## ordered Hf0.5Ti0.5O2 (100) [C2/m], 5.0 Å film
RPBE results
E_vac − E_VBM: 5.57 eV

## Tl2O [R-3m], 2D form, 4 layers
HSE03 results
E_vac − E_VBM: 4.97 eV

## AgTi2 (001) [I4/mmm], 5.9 Å film
PBE results
surface formation energy: 2.95 J m-2

## TaLaBa2O6 (010) [C2/m], 12.1 Å film
r²SCAN results
theoretical energy gap: 2.97 eV

## HfTiSi2 [Pmn21], Zr substituting for Hf, 12.5% Zr
r²SCAN results
density of electronic states g(E) within roughly 0.4 eV on either side of the Fermi level: 0.321 states/eV per atom

## TiHf2C3 [P-3m1]
PET-MAD-S 1.6 (machine-learned potential) results
volume: 11.8 Å³ per atom

## SnPtSe4 [C2/m], sheet, 2 layers
PBE+rVV10L results
remark: doubtful: it includes the strain energy of another functional's geometry
cleaving energy: 0.23 J m-2

## ordered ZnS0.25Se0.75 (11-20) [R3m], 5.9 Å film
PBEsol results
E_vac − E_CBM: 3.72 eV

## TiHfCN [P4/mmm]
SCAN results
density of electronic states g(E) within roughly 0.4 eV on either side of the Fermi level: 0.288 states/eV per atom

## AlScO3 [C2/m]
LDA results
remark: doubtful: it includes the strain energy of another functional's geometry
heat of formation: -3.56 eV atom⁻¹

## InGaN2 [R3m], Cd substituting for In, 25% Cd
LDA (VWN) results
theoretical highest occupied to lowest unoccupied eigenvalue gap: 0.000 eV

## Al3Ga2As2SbP2 [Cm]
rSCAN results
remark: doubtful: it includes the strain energy of another functional's geometry
heat of formation: -0.51 eV atom⁻¹

## Co, film, in (111) orientation,, about 14 Å thick, with Rh for the outermost Co
PBE results
density of electronic states g(E) within roughly 0.2 eV on either side of the Fermi level: 1.268 states/eV per atom
spin polarization near the Fermi level: -45.60 %
highest spin moment of any atom: 1.806 μ_B

## ordered Ga0.75Al0.25As (010) [Cm], 10.2 Å film
HSE06@PBE results
theoretical energy gap: 1.44 eV
expt.: Ga0.75Al0.25As (alloy, F-43m): band gap = 1.81 eV (film, 300 K, direct, reflectivity)

## Pb2SSe [P4mm], (110) surface, 18.4 Å film
vdW-DF-cx results
E_vac − E_VBM: 4.49 eV

## Al2GaIn2AsSb4 [C2]
PET-OMAD-S (machine-learned potential) results
volume: 29.7 Å³ per atom

## Nowotny–Juza ZnLiP
PBE results
heat of formation: -0.57 eV atom⁻¹

## Co2IrTa [P4/mmm], neutral cobalt on the tantalum site, 32-atom cell, from the pure elements
r²SCAN results
remark: doubtful: it includes the strain energy of another functional's geometry
E_f: 1.26 eV

## graphite (C) [P6_3/mmc], 2D form, 2 layers
PBE results
remark: doubtful
vacuum work function: 4.13 eV
expt.: C (monolayer graphene, P63/mmc): work function = 4.52 eV (monolayer, scanning Kelvin probe force microscopy)

## NiPdGeSi (100) [Pmn2_1], 5.2 Å film
MACE-MPA-0 (machine-learned potential) results
surface formation energy: 1.30 J m-2

## BiNa, film, in (110) orientation,, about 14 Å thick ({100} on the underlying cubic axes), with Li for the outermost Na
PBEsol results
vacuum work function: 3.68 eV

## ordered Ta0.5Nb0.5Ga3 (010) [C2/m], 9.6 Å film
PET-OMAD-S (machine-learned potential) results
surface formation energy: 1.50 J m-2

## Ti2ZrC3 [P-3m1]
r²SCAN results
density of electronic states g(E) within roughly 0.4 eV on either side of the Fermi level: 0.138 states/eV per atom

## HgCd2S2Se (11-20) [P3m1], 6.4 Å film
PET-MAD-S 1.6 (machine-learned potential) results
surface formation energy: 0.38 J m-2

## ordered Ta0.5Nb0.5C [P-6m2]
PBEsol results
lattice constant a: 3.026 Å
c-axis lattice parameter: 5.712 Å
density ρ: 10.92 g/cm^3
average nearest-neighbor distance: 2.254 Å
minimum interatomic distance: 2.252 Å

## Tl3Br2I (11-20) [P-6m2], 9.1 Å film
HSE03 results
E_vac − E_VBM: 5.45 eV

## Sn2SiGeO8 [Pm]
PBE results
bulk elastic modulus: 199 GPa

## BiSbTe3 [R3m], sheet, 1 layer
HSE06@PBE results
theoretical E_g (direct): 1.417 eV

## ordered Ga0.5Al0.5P (11-20) [P3m1], 9.7 Å film
PBE results
average nearest-neighbor distance: 2.351 Å
distance between the top and bottom atomic planes of the slab: 8.105 Å
minimum interatomic distance: 2.309 Å

## Mg2SnSiN4 [I-4], neutral Si-on-Sn antisite, 32-atom cell
PBE results
theoretical largest spacing between adjacent energy levels near the Fermi level: 2.152 eV
theoretical highest occupied to lowest unoccupied eigenvalue gap: 2.152 eV

## Se8S [P1]
LDA results
effective mass of electrons: 0.11 m_0

## ordered Rb0.5Na0.5F [P4/mmm]
PET-MAD-S 1.6 (machine-learned potential) results
remark: without LO-TO splitting
maximum zone-center phonon frequency (no LO-TO splitting): 296 1/cm